Compound & Space group & System & Theory & Remark & Result & lab value \\
\hline
Si(111) & - & H-capped slab of thickness 12.6 Å & LDA & - & ionization potential 4.9 eV & - \\
CeIr2P2 & P4/nmm & - & rev-vdW-DF2 & - & theoretical band gap 0.0 eV & - \\
NiAs-type CrTe & P6$_{3}$/mmc, #194 & - & r²SCAN & - & density of states within about 0.4 eV of the Fermi level 0.452 states/eV per atom; spin polarisation near the Fermi level 53.79 %; largest spin moment on one atom 3.673 μB & ordered moment 2.45 μB (NiAs type, for Cr) \\
AuGa & - & thin (001)-oriented layer, thickness ≈ 13 Å & GGA-PBE & - & density of states within about 0.2 eV of the Fermi level 0.334 states/eV per atom & - \\
GaAl$_{6}$P$_{7}$ & Cm, #8 & neutral P vacancy defect (site 3 of 7), supercell size: 42 atoms & GGA-PBEsol & doubtful: the moment doesn't fit the electron count, so bands are partly filled on this k-mesh & net spin moment of the cell 0.868 μB; largest spin moment on one atom 0.061 μB & - \\
ZrTiCoSi2 & I-4m2 & Hf substituting for Zr, 1 in 5 & GGA-PBE & - & density of states within about 0.4 eV of the Fermi level 0.775 states/eV per atom; spin polarisation near the Fermi level 26.89 %; net spin moment of the cell 6.173 μB; largest spin moment on one atom 0.772 μB & - \\
β-Ga2O3 & C2/m & (100) surface, 6.0 Å film & GGA-PBEsol & - & theoretical band gap 2.2 eV & bulk Ga2O3 (β, C2/m): optical gap 4.7 eV (single crystal, (100) face, UV transmission) \\
ordered Cd$_{0.2}$Zn$_{0.8}$Se(11-20) & R3m, #160 & 4.1 Å slab & r²SCAN & - & electron affinity 3.5 eV & - \\
LiOH & P4/nmm, #129 & neutral H interstitial, supercell size: 48 atoms & r2SCAN+D3(BJ) & - & largest shift of a host atom 1.786 Å & - \\
FePd & R-3m, #166 & - & MACE-MPA-0 (machine-learned potential) & without LO-TO splitting & highest zone-center phonon frequency 225 cm⁻¹ & - \\
HfZrTi$_{2}$Nb$_{2}$N$_{6}$ & C2, #5 & - & PET-OMAD-S (machine-learned potential) & - & highest zone-centre vibration of the computed cell 638.5 cm⁻¹; energy of mixing from ZrTiNbN3 and HfTiNbN3 in the Imm2 structure -0.287 meV/atom & - \\
LaAgO2 & R-3m & (11-20) surface, 3.8 Å film & MACE-MPA-0 (machine-learned potential) & - & surface energy 0.6 J/m² & - \\
C16 Zr$_{2}$Rh(101) & - & 8.4 Å slab & r²SCAN & - & density of states within about 0.2 eV of the Fermi level 1.151 states/eV per atom & - \\
BiSb(11-20) & R3m, #160 & 6.6 Å slab & TPSS & doubtful: it includes the strain energy of another functional's geometry & surface energy 0.4 J/m² & - \\
AgBiAsI & R3m & (11-20) surface, 10.4 Å film & HSE06+D3(BJ) & doubtful: the cells may differ in a second way, such as a distortion that only some of them made, so their differences needn't come from the stated change & theoretical band gap 1.3 eV & - \\
gamma-LiAlO$_{2}$ & - & neutral H interstitial, supercell size: 32 atoms, reference: pure elements & GGA-PBEsol & - & formation energy 3.3 eV & - \\
γ-TiAl & P4/mmm & (110) surface, 4.0 Å film & GGA-PBE & - & density of states within about 0.2 eV of the Fermi level 2.165 states/eV per atom & - \\
Ti$_{3}$TaSi$_{8}$ & Amm2, #38 & Sb on the Si site (next to 4 Si, 1 Ta and 3 Ti), 12.5% Sb substitution & GGA-PBE & - & lattice constant a 7.420 Å; lattice constant b 3.626 Å; lattice constant c 13.83 Å; mean distance from the doped site to its 8 nearest neighbours 2.768 Å; change in volume per atom 6.935 % & - \\
Bi2Te3-type In$_{2}$Te$_{3}$ & - & two-dimensional crystal, 1 layer thick & PBE+D4 & - & work function 5.3 eV & - \\
Ga$_{2}$Al$_{2}$SbAs$_{3}$(11-20) & R3m, #160 & 8.3 Å slab & LDA & - & ionization potential 5.1 eV & - \\
wurtzite AlAs & - & S on the As site, substituted fraction x = 1/18 & GGA-PBE & - & lattice constant a 4.060 Å; lattice constant c 6.594 Å; mean distance from the doped site to its 4 nearest neighbours 2.478 Å; change in volume per atom -0.220 % & - \\
MnCo2Ni & Pmm2 & - & GGA-PBE & - & formation energy 0.1 eV per atom & - \\
B2SbP & P-4m2 & - & GGA-PBE & - & volume 15 Å³ per atom & - \\
B11 TiAg & P4/nmm & (100) surface, 8.6 Å film & LDA & doubtful: it includes the strain energy of another functional's geometry & surface energy 2.0 J/m² & - \\
NbWSSe$_{3}$ & P3m1, #156 & neutral W vacancy defect, supercell size: 24 atoms, reference: pure elements & r2SCAN+rVV10 & doubtful: it includes the strain energy of another functional's geometry & formation energy 5.2 eV & - \\
ordered SnS$_{0.5}$Se$_{1.5}$ & Pc, #7 & - & r2SCAN+D3(BJ) & - & lattice constant a 6.168 Å; lattice constant b 7.572 Å; lattice constant c 6.551 Å; β of the conventional cell 90.06 ° & - \\
Al2S3 & Cc & neutral Cu interstitial, 30-atom cell, S-rich & PBE+D3(BJ) & doubtful: it includes the strain energy of another functional's geometry & formation energy 1.9 eV & - \\
In2Ga2AlAs5 & Cm & neutral Al-on-In antisite (site 2 of 2), 30-atom cell, from the pure elements & PET-MAD-S 1.6 (machine-learned potential) & - & formation energy -0.6 eV & - \\
RuNiSi$_{4}$(101) & P4/mmm, #123 & 12.7 Å slab & GGA-PBEsol & - & density of states within about 0.2 eV of the Fermi level 0.315 states/eV per atom & - \\
MgZn$_{3}$Si$_{4}$N$_{8}$ & P1, #1 & - & PBE+D2 & doubtful: it includes the strain energy of another functional's geometry & formation energy -1.0 eV per atom & - \\
InTe & C2/m & - & GGA-PBEsol & - & theoretical band gap 0.0 eV & InTe (tetragonal TlSe-type, I4/mcm): band gap 0.4 eV (77 K, scanning tunnelling spectroscopy) \\
SnGeTeSe & Pm & - & B3LYP & - & theoretical band gap 1.1 eV & - \\